| Formula | Space group | Case | Method | Remark | Mean atomic volume [Å³/atom] | experimental value |
|---|---|---|---|---|---|---|
| Ba3C | Cmme | - | r2SCAN+D3(BJ) | - | 39.7 | - |
| L21 UNi2In | - | ε_biax = +1.2% in the (001) plane | DFT-PBEsol | - | 16.5 | - |
| CuO2 (copper peroxide) | R-3m | - | r2SCAN+rVV10 | - | 9.6 | CuO2 (Fmmm): volume = 18.93 Å³/atom (diffraction) |
| TiMn4Al | F-43m | -3% biaxial strain in the (111) plane | rSCAN | - | 11.6 | - |
| BaCaHg2As2 | P-3m1 | - | PET-OMAD-S (machine-learned potential) | - | 26.3 | - |
| D022 TaPd3 | I4/mmm | +1.6% uniaxial strain along [100] | EAM (force field) | - | 15.7 | unstrained TaPd3 (I4/mmm): volume = 15.01 Å³/atom (diffraction) |
| CoNi2In | P4/mmm | - | PET-OMat-S (machine-learned potential) | - | 13.3 | - |
| AuGe4GaSb4 | P2 | under an applied pressure of 3 GPa | optB88-vdW | - | 24.0 | - |
| LaAuZn2Si | Imm2 | uniaxial strain ε = -2.4% along [100] | DFT-PBEsol | - | 18.7 | - |
| Ti2NbCu6 | P6/mmm | - | DFT (r2SCAN) | - | 13.2 | - |
| Hf2TaC2N | Imm2 | - | DFT-PBEsol | - | 11.5 | - |
| YTlB2O6 | R-3 | - | hybrid DFT (HSE06) | - | 11.7 | - |
| C6H12N2PdS4 | P-1 | under an applied pressure of 4.5 GPa | HSE06+D3 | - | 9.3 | - |
| ZrPtNi3Pd | Cm | Cm-ordered, unlike-pair fraction 42% | EAM (force field) | - | 13.9 | - |
| AuCu | Pm-3m | ε_biax = -2.4% in the (001) plane | AM05 | - | 14.3 | unstrained AuCu (P4/mmm): volume = 14.39 Å³/atom (diffraction) |
| TiHf2TaSi4 | Pmmm | - | DFT-PBEsol | - | 15.9 | - |
| PtAl2SnO6 | R3 | - | hybrid DFT (HSE06) | - | 10.3 | - |
| HgIn4P4Te | R3m | - | DFT (r2SCAN) | - | 27.4 | - |
| Zr2RuSi2 | Immm | - | PET-OMat-S (machine-learned potential) | - | 16.9 | - |
| Rh7Sn3 | C2/m | +3% uniaxial strain along [010] | DFT-PBEsol | - | 15.5 | - |
| PdCu2Te6 | P-31m | +1.5% biaxial strain in the (0001) plane | MACE-MPA-0 (machine-learned potential) | - | 24.6 | - |
| C26H10N4 | P-1 | - | PET-OMat-S+D3(BJ) (machine-learned potential) | - | 10.7 | volume = 12.45 Å³/atom (100 K, diffraction) |
| MnCoPd2Ni2 | P2/m | uniaxial strain ε = +0.75% along [010] | HISS | doubtful: the cell isn't fully relaxed | 13.9 | - |
| Mg2Sb2O7 | P-1 | - | SevenNet-0+D3(BJ) (machine-learned potential) | doubtful | 12.4 | - |